Calculated properties

Crystal	Space group	Case	Method	Remark	Magnetic moment [μ_B/atom]	measured
PuS	Pm-3m	-	DFT (PBEsol)	-	2.90	-
BaCuCrAs2	I-4m2, tetragonal	ferromagnetic alignment	WC	-	0.59	-
RhCo	Pm-3m, cubic	-	vdW-DF-cx	-	1.48	-
BaCaMnCoO5	I4/mmm, tetragonal	-	vdW-DF2	-	0.71	-
Mo3Co3Ni2	Pmm2	on the lattice of Mo3Co3Pt2	DFT (r2SCAN)	-	0.69	-
Hf5Ir4Co	P4/mmm	-	HSE12s	not the ground state	0.18	-
UCuP2	I4/mmm, tetragonal	-	hybrid DFT (HSE06)	-	0.50	net moment 0.245 μB/atom (by magnetic measurements, on a single crystal)
ErOs2	Fd-3m	-	DFT (r2SCAN)	-	0.93	ErOs2 (MgZn2 type, P63/mmc): saturation moment per atom 1.8 μB (0 K)
CrFe2AuN	P4/mmm, tetragonal	-	DFT (PBEsol)	-	1.21	-
nickel (Ni)	-	-1.5% uniaxial strain parallel to [111]	DFT (r2SCAN)	-	0.72	unstrained Ni (Fm-3m): saturation moment per atom 0.606 μB (at absolute zero)
Heusler MnCo2Si	-	-	M06-SX	-	1.30	saturation moment per atom 1.248 μB (L2_1 full Heusler, 100 K, SQUID magnetometry)
ZrV2CrC4	R3m, rhombohedral	-	DFT (r2SCAN)	-	0.26	-
Lu3MnFeSb3O14	R-3m	on the lattice of La3MnFeSb3O14	hybrid DFT (HSE06)	-	0.41	-
FeCoPd4Ni5	Cm	-1.5% biaxial strain in the (001) plane	DFT (r2SCAN)	-	0.91	-
Fe3B	I-42m	+3% biaxial strain in the (001) plane, other dimensions held	DFT (r2SCAN)	-	1.78	-
TaV3O8	R-3, rhombohedral	constrained to the TaIr3O8 lattice	DFT (PBEsol)	-	0.33	-
Na3CrI6	P-31c, trigonal	-	DFT-LDA	-	0.30	-
SrCrF4	I4/mcm, tetragonal	moments aligned ferromagnetically	LAK	-	0.67	-
V4O9	Pnma	+1.5% uniaxial strain along [010], other dimensions held	DFT (PBEsol)	-	0.14	-
Sc3TiO	Pm-3m, cubic	constrained to the Sc3SnO lattice	SCAN	-	0.66	-
TiRhCoGe	R3m, rhombohedral	+1.6% biaxial strain parallel to (0001)	MS1	-	0.00	-
ZnCuAl4O8	F-43m, cubic	under 8 GPa pressure	SCAN	-	0.07	-
IrPt4Ag3	P3m1, trigonal	-	DFT (PBEsol)	doubtful	0.03	-
La2MnCuSi4	Amm2	-	DFT-LDA	-	0.32	-
PrTiGe	P4/nmm, tetragonal	ε_biax = +2.4% in the (100) plane, all other strains zero	DFT (r2SCAN)	doubtful	1.35	-
Hf4TiV	Amm2, orthorhombic	-	DFT-LDA	-	0.27	-
HfFe4Al8	I4/mmm, tetragonal	-	hybrid DFT (HSE06)	-	0.62	-
IrRhNiAg	Cmm2	-	optPBE-vdW	-	0.24	-
InZnVF6	P312, trigonal	ferromagnetic (0001) planes stacked antiferromagnetically	DFT (r2SCAN)	-	0.00	-
Sb4MnSe8	R-3m, rhombohedral	-	MS0	-	0.31	-
RbLiRhF6	P312, trigonal	-	PBEsol+SOC	-	0.07	-
WCo5	P-62m	-	DFT (r2SCAN)	-	0.93	-